When Li2SrNpCl8 in P2/m is calculated with r2SCAN+U, the volume is 27 Å³ per atom.

When C11H8ClN3O in P-1 is calculated with r2SCAN+rVV10, the volume is 10 Å³ per atom. In experiments on C11H8ClN3O (P-1), the volume is 10.51 Å³/atom (173 K, diffraction).

We ran r2SCAN on La2Ir4CuSi3 in P-4m2 and found that its volume is 18 Å³ per atom.

When YFeCoP2 in I-4m2 is calculated with r2SCAN, the volume is 14 Å³ per atom.

We ran r2SCAN+rVV10 on Hg2SbP in R3m and found that its volume is 24 Å³ per atom.

When Y2Ni3RuGa4 in P-4m2 is calculated with r2SCAN, the volume is 16 Å³ per atom.

We ran r2SCAN+rVV10 on Fr4AuBr3 in Cmmm and found that its volume is 49 Å³ per atom.

When CsIn(HPO4)2 in P21/c is calculated with r2SCAN, the volume is 13 Å³ per atom.